Within r2SCAN meta-GGA, Cu72SnSi23 in No. 187 is found to have a ΔE_f of 0.0 eV per atom. Ti2CP in No. 194 was studied in r2SCAN meta-GGA, where its net magnetization equals 0.0 μB per atom. Within r2SCAN meta-GGA, kappa-phase Zr9Mo4B is found to have a volume of 20 Å³ per atom. MgCl6 in P-1 was studied in a hybrid's calculation of manganese's light (HSE06 ΔSCF on r2SCAN+U's structure, scaled to measurement), where its Mn²⁺ photoluminescence (PL) energy equals 1.528 eV.